{"formula": "titanium dioxide (TiO2)", "sg": "P6_222", "measured": "TiO2 (P42/mnm): volume 10.41 Å³/atom (diffraction)", "xc": "PET-MAD-S 1.6+D3(BJ) (machine-learned potential)", "volume per atom [Å³/atom]": 19.6}
{"formula": "ordered Ga0.5Al0.5N", "sg": "R-3m", "case": "(0001) biaxial strain, ε = -1%", "xc": "LDA", "volume per atom [Å³/atom]": 8.6}
{"formula": "MgMo4Al", "sg": "C2/m", "xc": "PBEsol", "volume per atom [Å³/atom]": 15.9}
{"formula": "In2Ga2As3Sb", "sg": "Cm", "xc": "SevenNet-l3i5 (machine-learned potential)", "volume per atom [Å³/atom]": 28.1}